Crystal & Symmetry & System & Method & Remark & Result & measured \\
\hline
CuLaSe2 & No. 12 & - & DFT (r2SCAN) & - & mean distance between the lanthanum site and the 9 closest atoms 3.168 Å & - \\
Co3Ag2Ni3 & P3m1 & - & DFT (r2SCAN) & - & frequency of the lowest Γ-point optical mode (negative values denote imaginary frequencies) 34.99 cm⁻¹ & - \\
CdAuCsSe2 & No. 67 & -1.5% biaxial strain in the (001) plane & RS-DDH & - & computed Eg 3.0 eV & - \\
1T-palladium disulfide & - & on the lattice of PdSe2 & rVV10 & - & computed Eg 0.0 eV & unstrained PdS2 (Pbca): band gap = 0.7 eV \\
MgGd3O & Pm-3m & - & DFT (PBEsol) & not the ground state & electronic DOS in a window of about ±0.2 eV centered on the Fermi energy 0.989 states/eV per atom; spin polarization ratio near the Fermi energy -41.93 %; Voigt–Reuss–Hill shear modulus 41.79 GPa; modulus of elasticity (Hill average) 104.0 GPa; stiffness matrix element C11 120.7 GPa; stiffness matrix element C12 41.47 GPa & - \\
β-diniobium nitride & - & - & DFT (PBEsol) & - & electronic DOS in a window of about ±0.4 eV centered on the Fermi energy 0.431 states/eV per atom & - \\
MnLaSbO6 & No. 149 & -3% biaxial strain in the (10-10) plane & DFT (r2SCAN) & - & volume 13 Å³/atom & - \\
Ag2MgGeS4 & No. 111 & - & DFT (PBEsol) & - & stiffness matrix element C33 80.72 GPa; stiffness matrix element C44 26.14 GPa; VRH Poisson's ratio 0.373; isotropic aggregate VP 4.597 km s⁻¹; transverse sound velocity vt of the polycrystalline aggregate 2.068 km s⁻¹; ΘD (elastic) 248.8 K & - \\